We ran DFT (r2SCAN) on ScVN2 (P63/mmc) and found that its bulk modulus is 272 GPa.

We ran DFT (r2SCAN) on triclinic Br5 Gd1 Lu1 Ru1 Y2 (P1, no. 1) and found that its bulk modulus is 22 GPa.

When orthorhombic dititanium trioxide (Ti2O3) (Immm, no. 71) is calculated with r2SCAN+U, the bulk modulus is 186 GPa. As measured, Ti2O3 (R-3c) has a bulk modulus of 208 GPa.

When MnFe3In3GaO12 (Cmcm) is calculated with r2SCAN+U, the bulk modulus is 187 GPa.

We ran r2SCAN+U on orthorhombic Ca1 Mn2 O4 (Pbcm, no. 57) and found that its bulk modulus is 127 GPa.

When cubic Fe2 Ga1 V1 (Fm-3m, no. 225) is calculated with DFT (r2SCAN), the bulk modulus is 159 GPa.

When hexagonal Li2 Mo3 N6 Ni1 (P6322, no. 182) is calculated with DFT (r2SCAN), the bulk modulus is 202 GPa.

We ran DFT (r2SCAN) on pentlandite-type Co9Se8 and found that its bulk modulus is 51 GPa.

We ran r2SCAN+U on orthorhombic Ag1 Cr2 Cu1 Mn2 O8 (Imm2, no. 44) and found that its bulk modulus is 170 GPa.

When rhombohedral Ga1 O3 V1 (R3c, no. 161) is calculated with r2SCAN+U, the bulk modulus is 224 GPa.

When orthorhombic Fe1 Pd2 Se2 (Ibam, no. 72) is calculated with DFT (r2SCAN), the bulk modulus is 94 GPa.

We ran DFT (r2SCAN) on cubic Co3 Nb5 (Im-3m, no. 229) and found that its bulk modulus is 185 GPa.

We ran DFT (r2SCAN) on orthorhombic Ca1 Cs2 Te2 (Ibam, no. 72) and found that its bulk modulus is 14 GPa.

We ran DFT (r2SCAN) on YTi4N6 (Cmcm) and found that its bulk modulus is 238 GPa.

We ran DFT (r2SCAN) on hollandite-type KCr4O8 and found that its bulk modulus is 161 GPa.

We ran DFT (r2SCAN) on rhombohedral Cu1 O2 Tl1 (R-3m, no. 166) and found that its bulk modulus is 107 GPa.

When double perovskite Sr2YSbO6 is calculated with DFT (r2SCAN), the bulk modulus is 145 GPa.

When monoclinic aluminium orthoborate (AlBO3) (Cc, no. 9) is calculated with DFT (r2SCAN), the bulk modulus is 235 GPa. In experiments on AlBO3 (R-3c), the bulk modulus is 207.2 GPa (synchrotron powder XRD in a diamond anvil cell at room temperature).

When PaSc3OsPt3Sb4 (R3m) is calculated with DFT (r2SCAN), the bulk modulus is 125 GPa.

When trigonal Ga1 Mg1 N5 Sc2 Zr1 (P3m1, no. 156) is calculated with DFT (r2SCAN), the bulk modulus is 189 GPa.

We ran r2SCAN+rVV10 on tetragonal As1 Lu1 Mn1 Te1 (P4/nmm, no. 129) and found that its bulk modulus is 52 GPa.

When orthorhombic Ir2 Ni1 (Immm, no. 71) is calculated with DFT (r2SCAN), the bulk modulus is 330 GPa.

We ran r2SCAN+U on monoclinic Fe2 Lu1 O4 (P2/m, no. 10) and found that its bulk modulus is 165 GPa. When Fe2 Lu1 O4 (phase not stated) is measured, the bulk modulus is 138 GPa (powder, 298 K, low-pressure phase).

We ran r2SCAN+U on FeOBr (Pca21) and found that its bulk modulus is 15 GPa.